Calculated properties

DFT (r2SCAN) gives U2GaAl3 (R-3m) an atomic volume of 19.2 Å³/atom.
DFT (r2SCAN) gives CaCu3Al2 (P6/mmm) an atomic volume of 16.1 Å³/atom.
Measurements on BaCu3O4 (Cmmm) find a volume of 14.97 Å³/atom (diffraction). r2SCAN+rVV10 gives BaCu3O4 (Cmmm) an atomic volume of 14.7 Å³/atom.
hybrid DFT (HSE06) predicts that Rb2HgSnS4 (I-4) (no spin) has an atomic volume of 31.1 Å³/atom.
In experiments on Cs2Mn3S4 (Ibam), the volume is 26.86 Å³/atom (diffraction). r2SCAN+U predicts that Cs2Mn3S4 (Ibam) has an atomic volume of 27.4 Å³/atom.
r2SCAN+rVV10 gives AuSi (Pnma) an atomic volume of 18.5 Å³/atom.
DFT (r2SCAN) gives RhAsSe (P213) an atomic volume of 17.7 Å³/atom.
DFT (r2SCAN) gives ZrV47N24 (Cm) an atomic volume of 10.4 Å³/atom.
DFT (r2SCAN) gives FeGaAl (I4mm) an atomic volume of 12.9 Å³/atom.
DFT (PBEsol) gives CaTi2Rh3 (P4/mmm) an atomic volume of 16.2 Å³/atom.
HSEsol predicts that Cs16Ag8YSc7Br48 (Fm-3m) has an atomic volume of 32.6 Å³/atom.
r2SCAN+rVV10 predicts that Rb2Pd2Hg (R-3m) has an atomic volume of 38.8 Å³/atom.
DFT (r2SCAN) gives Gd2Co2Hg (Cmmm) an atomic volume of 21.0 Å³/atom.
DFT (r2SCAN) gives GaTi4N3 (P63/mmc) an atomic volume of 11.2 Å³/atom.
DFT (r2SCAN) predicts that TiV3C (Pnma) has an atomic volume of 12.0 Å³/atom.
r2SCAN+rVV10 gives ThB12 (Fm-3m) an atomic volume of 8.4 Å³/atom.
DFT (r2SCAN) gives AgZn2O(BO3) (P21/c) an atomic volume of 12.6 Å³/atom.
r2SCAN+rVV10 predicts that Zr3Te2 (I4/mmm) has an atomic volume of 25.7 Å³/atom.
DFT (r2SCAN) predicts that RbV3O8 (P21/m) has an atomic volume of 13.8 Å³/atom.
DFT (r2SCAN) predicts that Hf2TlC (P63/mmc) (spin polarization neglected) has an atomic volume of 17.8 Å³/atom.
DFT (r2SCAN) predicts that Fe3GaAl2 (P4/mmm) has an atomic volume of 12.8 Å³/atom.
DFT (r2SCAN) gives Er3Ni7Be2 (R-3m) an atomic volume of 13.2 Å³/atom.
Measurements on Ag2MoO4 (Fd-3m) find a volume of 14.45 Å³/atom (298 K, diffraction). r2SCAN+rVV10 predicts that beta-Ag2MoO4 has an atomic volume of 14.1 Å³/atom.
DFT (r2SCAN) predicts that CaZrGe2O7 (C2/c) has an atomic volume of 13.5 Å³/atom.
r2SCAN+U predicts that Fe7Re(PO4)8 (Pm) has an atomic volume of 11.5 Å³/atom.
DFT (r2SCAN) predicts that Hf27Zr26NbN54 (P-1) has an atomic volume of 11.8 Å³/atom.
r2SCAN+U predicts that KCrF6 (R-3) has an atomic volume of 13.8 Å³/atom.
r2SCAN+rVV10 predicts that CuBi (Pmma) has an atomic volume of 21.7 Å³/atom.
r2SCAN+rVV10 gives Ca7Bi3O2 (Cmmm) an atomic volume of 24.5 Å³/atom.
r2SCAN+D4 predicts that Bi2GeSe4 (R-3m) has an atomic volume of 27.4 Å³/atom.
DFT (r2SCAN) gives KGd(CO3)2 (C2/c) an atomic volume of 13.3 Å³/atom.
r2SCAN+rVV10 predicts that SrAs2S4 (P1) has an atomic volume of 25.5 Å³/atom.